HSE06 gives ordered CdS0.5Se0.5 (11-20) (P3m1) (6.4 Å film) an electron affinity χ of 3.77 eV.
rev-vdW-DF2 predicts that a two-dimensional structure of CdCl4Mn (P2/m) (2 layers) has an electron affinity χ of 4.70 eV.
LAK predicts that a two-dimensional structure of Mo4SSe5Te2 (remark: doubtful) has an electron affinity χ of 3.79 eV.
r²SCAN predicts that CuPt-ordered In0.5Ga0.5Sb (11-20) (6.7 Å film) has an electron affinity χ of 4.51 eV.
r2SCAN0 gives Cu2S2Sr (100) (I4/mmm) (11.2 Å film) an electron affinity χ of 2.84 eV.
PBE+D3(BJ) gives a two-dimensional structure of Br6SnZn an electron affinity χ of 5.14 eV.
PBE+D3(BJ) predicts that a two-dimensional structure of cadmium chloride (R-3m) (5 layers) has an electron affinity χ of 4.37 eV.
LDA predicts that zinc-blende cadmium selenide (110) (4.3 Å film) has an electron affinity χ of 4.16 eV. As measured, CdSe (hexagonal, P63mc) has an electron affinity of 4.95 eV.
r²SCAN gives a two-dimensional structure of alpha-mercurous molybdate (C2/c) (1 layer) an electron affinity χ of 4.60 eV.
PBE0@PBE predicts that vacancy-ordered double perovskite rubidium hexachlorostannate (111) (Fm-3m) (17.5 Å film) has an electron affinity χ of 3.51 eV.
revPBE+D3(BJ) predicts that a sheet of BiInSe3 (R3m) (1 layer) (remark: doubtful) has an electron affinity χ of 4.38 eV.
PBE predicts that tetragonal γ-lithium aluminate (001) (4.7 Å film) has an electron affinity χ of 2.53 eV.
HSE06@PBE predicts that GaInSTe (100) (Pmn21) (6.1 Å film) has an electron affinity χ of 4.71 eV.
PBE gives ordered Ga0.5Al0.5N (11-20) (P3m1) (7.9 Å film) an electron affinity χ of 3.64 eV.
optB86b-vdW gives a two-dimensional structure of orthorhombic germanium monosulfide (Pnma) (2 layers) an electron affinity χ of 3.65 eV. Experimentally, GeS (Pnma) has an electron affinity of 4.11 eV (photoemission ionisation energy minus band gap).
PBE gives calcium tungstate (001) (I41/a) (8.6 Å film) an electron affinity χ of 3.66 eV.